First-principles data

ZrPtGe in F-43m
functional: PBEsol
formation energy: -1.03 eV/atom

NbCoSn half-Heusler
functional: PET-OMat-S (machine-learned potential)
formation energy: -0.31 eV/atom

Rb3LiI4 in Pm-3m
functional: PET-OMAD-S (machine-learned potential)
formation energy: -1.45 eV/atom

TiSiC2 in R3m
functional: MACE-MPA-0 (machine-learned potential)
formation energy: -0.07 eV/atom

Nb2MoCN2 in P3m1
functional: PBE
formation energy: -0.78 eV/atom

ZrTa2C3 in I4/mmm
functional: PET-OMat-S (machine-learned potential)
formation energy: -0.75 eV/atom

Sr4H4Br3Cl in I4mm
functional: PET-OMAD-S (machine-learned potential)
formation energy: -1.53 eV/atom

MgZn3Se4 in I-42m
functional: PBE+D3(BJ)
remark: doubtful: it includes the strain energy of another functional's geometry
formation energy: -0.79 eV/atom

NaCl-type cadmium sulfide
functional: PBE
formation energy: -0.52 eV/atom
experiment: CdS (greenockite, P63mc): formation enthalpy -161.9 kJ/mol (298.15 K)

LaAl2Sb2 in P-3m1
functional: PBEsol
formation energy: -0.35 eV/atom

CdAg2S2 in P-3m1
functional: r2SCAN
remark: doubtful: it includes the strain energy of another functional's geometry
formation energy: -0.30 eV/atom

Hg4Te3S in P-43m
functional: r2SCAN
formation energy: -0.17 eV/atom

AlB2-type scandium diboride
functional: PBE
formation energy: -0.84 eV/atom
experiment: formation enthalpy -307 kJ/mol, or -1.061 eV/atom (AlB2 type, solution calorimetry)

HfWAlC in P-6m2
functional: PBEsol
formation energy: -0.41 eV/atom

TaRu2Al in P4/mmm
functional: LDA
formation energy: -0.68 eV/atom

NaTaP2 in R-3m
functional: SevenNet-l3i5 (machine-learned potential)
formation energy: -0.56 eV/atom

TaW2Nb in F-43m
functional: r2SCAN
formation energy: -0.06 eV/atom

BaSrCd4As4 in C2/m
functional: PET-OMAD-S (machine-learned potential)
formation energy: -0.62 eV/atom

BAlNP in Pmm2
functional: PET-MAD-S 1.6 (machine-learned potential)
remark: doubtful: it relaxed to a cell whose proportions differ from the given one's by over 8%
formation energy: -0.41 eV/atom

AlB2-type ZrB2 in P6/mmm
functional: PBE
formation energy: -1.03 eV/atom
experiment: formation enthalpy -76.7 kcal/mol, or -1.11 eV/atom (298 K)

wurtzite magnesium selenide in P6_3mc
functional: SCAN
formation energy: -1.45 eV/atom
experiment: MgSe (Fm-3m): formation enthalpy -293 kJ/mol (powder, tabulated experimental enthalpy)

CdAlGaS4 in I-4
functional: LDA
formation energy: -0.93 eV/atom

HfZrCO in P4/mmm
functional: r2SCAN
formation energy: -1.81 eV/atom

LiBaF3 in Pm-3m
functional: PBEsol
formation energy: -3.52 eV/atom